| Compound | Symmetry | Case | Method | Result | measured |
|---|---|---|---|---|---|
| Mg4As2Te | P-6m2 | - | PET-OMat-S (machine-learned potential) | elastic constant C44 3.71 GPa; Poisson's ratio (Hill average) 0.379; longitudinal speed of sound in a polycrystal 4.086 km/s; transverse speed of sound in a polycrystal 1.801 km/s; elastic Debye temperature 193.9 K | - |
| CuAu-ordered CuInTe2 | P-4m2 | at 2 GPa | GGA-PBEsol | elastic constant C44 27.07 GPa; Poisson's ratio (Hill average) 0.351; longitudinal speed of sound in a polycrystal 3.725 km/s; transverse speed of sound in a polycrystal 1.785 km/s; elastic Debye temperature 195.4 K | CuInTe2 (I-42d) at ambient pressure: longitudinal speed of sound 3.516 km/s (polycrystal, 295 K, ultrasonic pulse-echo), transverse speed of sound 1.853 km/s (polycrystal, 295 K, ultrasonic pulse-echo); CuInTe2 (chalcopyrite, I-42d) at ambient pressure: Debye temperature 195 K; CuInTe2 (I-42d) at ambient pressure: Poisson's ratio 0.313 |
| KYS2 | R-3m | - | PET-MAD-S 1.6+D3(BJ) (machine-learned potential) | elastic constant C44 32.19 GPa | - |
| Rb2Cs2PCl | R-3m | - | GGA-PBE | elastic constant C44 4.72 GPa; Poisson's ratio (Hill average) 0.274; longitudinal speed of sound in a polycrystal 2.194 km/s; transverse speed of sound in a polycrystal 1.225 km/s; elastic Debye temperature 111.4 K | - |
| LuCoMnSi2 | I-4m2 | - | SevenNet-0 (machine-learned potential) | elastic constant C44 60.58 GPa | - |
| wurtzite gallium mononitride | P63mc | - | PW91 | elastic constant C44 85.81 GPa; Poisson's ratio (Hill average) 0.272; Vickers hardness (empirical estimate) 15.03 GPa; longitudinal speed of sound in a polycrystal 7.441 km/s; transverse speed of sound in a polycrystal 4.163 km/s; elastic Debye temperature 600.8 K | C44 105 GPa (wurtzite, single crystal, bulk), Poisson's ratio 0.183 (298 K), microindentation hardness 10.2 GPa (wurtzite), longitudinal speed of sound 8 km/s (wurtzite), transverse speed of sound 4.444 km/s (single crystal, average of measured single-crystal elastic constants), Debye temperature 600 K (wurtzite) |
| magnesium metagermanate | R-3 | at the lattice parameters of MgSnO3 | PET-MAD-S 1.6+D3(BJ) (machine-learned potential) | elastic constant C44 47.53 GPa; Poisson's ratio (Hill average) 0.214; longitudinal speed of sound in a polycrystal 6.497 km/s; transverse speed of sound in a polycrystal 3.918 km/s; elastic Debye temperature 576.8 K | unstrained MgGeO3 (ilmenite structure, R-3): longitudinal speed of sound 7.97 km/s (polycrystal), transverse speed of sound 4.21 km/s (polycrystal) |
| HfSi5C6 | P3m1 | - | SevenNet-0 (machine-learned potential) | elastic constant C44 44.58 GPa; Poisson's ratio (Hill average) 0.329 | - |